Ag$_{3}$Cd (space group Pnnm), under biaxial strain of +1% in the (100) plane by PET-OMat-S (machine-learned potential) → volume 18.8 Å³ per atom
NaC (space group I41/acd), +1.5% biaxial strain in the (001) plane by PET-OMAD-S (machine-learned potential) → volume 18.0 Å³ per atom [observed: unstrained NaC (I41/acd): volume 18.01 Å³/atom (diffraction)]
Na$_{2}$HgCl$_{3}$ (space group P$\bar{3}$m1) by WC → volume 23.4 Å³ per atom
BeZn$_{3}$Hg$_{3}$S$_{7}$ (space group R3m) by PET-OMat-S (machine-learned potential) → volume 22.0 Å³ per atom
B2 TiZn (space group Pm-3m) by PBE → volume 15.6 Å³ per atom
Ti$_{3}$Nb$_{2}$C$_{2}$N$_{3}$ (space group R3m), under biaxial strain of +2.25% in the (0001) plane by MACE-MPA-0 (machine-learned potential) → volume 10.6 Å³ per atom
CaVAsO$_{6}$ (space group Cm), under biaxial strain of +0.5% in the (001) plane by PBEsol → volume 14.6 Å³ per atom
BeCr$_{3}$Al$_{9}$ (space group P6$_{3}$/mmc) by PBE → volume 14.5 Å³ per atom